Simulation summary

## Ir4RhFe (space group P4/mmm)
r2SCAN results
current spin polarisation (positive for majority spin): 0.0 %
minimum directional plasma frequency: 4.03 eV
highest Drude plasma frequency along any direction: 6.46 eV
resistivity × mean free path (ρλ): 7.3 10⁻¹⁶ Ω m²
best-axis resistivity scaling figure of merit ρ0 × λ: 6.0 10⁻¹⁶ Ω m²
ρλ along the worst axis: 12.7 10⁻¹⁶ Ω m²

## WO3 (space group C2/m)
r2SCAN+U results
volume per atom: 13.8 Å3/atom
experiment: WO3 (P21/c): volume = 13.22 Å³/atom (diffraction)

## barium metaniobate (space group Pbcn)
HSE06 results
calculated VBM–CBM gap: 5.21 eV
experiment: BaNb2O6 (C2221): band gap = 3.77 eV (powder, diffuse reflectance)

## Al2RhMn (space group P4/mmm)
phonons alone in PBEsol, with the spins held in order, at 300 K results
mean free path of conduction electrons at 300 K limited by lattice vibrations alone: 48.4 nm
phonon contribution to the electrical resistivity at 300 K: 9.65 μΩ·cm

## Mo2NaS4 (space group Pnnm)
r2SCAN results
volume per atom: 19.3 Å3/atom

## celestine (SrSO4) (space group Pnma)
HSE06 results
volume per atom: 13.1 Å3/atom
experiment: volume = 12.79 Å³/atom (diffraction)

## AsTe (space group C2/m)
r2SCAN results
volume per atom: 34.2 Å3/atom

## Ta2O3F4 (space group P4/m)
HSE06 results
magnetization M: 0.00 μ_B/atom

## NiTiAs (space group Pnma)
r2SCAN results
magnetization M: 0.00 μ_B/atom

## AlPd6Se2 (space group I4mm)
r2SCAN, from the optical spectrum results
plasma frequency of the Drude term: 2.89 eV

## barium carbonate (space group P63mc), window: 120 400
PBE results
wavenumber of the most intense Raman band in the 120–400 cm⁻¹ region: 129 cm^-1
differential Raman cross-section per unit volume of the most intense peak between 120 and 400 cm⁻¹: 161.9 10⁻⁹ per cm and steradian
total Raman scattering efficiency in the 120–400 cm⁻¹ range (excluding LO modes): 293.2 10⁻⁹ per cm and steradian
contribution of the strongest Raman mode between 120 and 400 cm⁻¹ to the total peak area above 50 cm⁻¹ (without longitudinal optical modes): 44 %
ω_max(Γ) without LO-TO splitting: 1400 cm^-1
experiment: BaCO3 (Pnma): highest zone-centre phonon = 1520 cm⁻¹ (unpolarised Raman)

## PtPd2Mg2Na (space group P4/mmm)
PBEsol results
resistivity of a square wire of width 8 nm at 300 K, including spin-orbit coupling: 17.1 μΩ·cm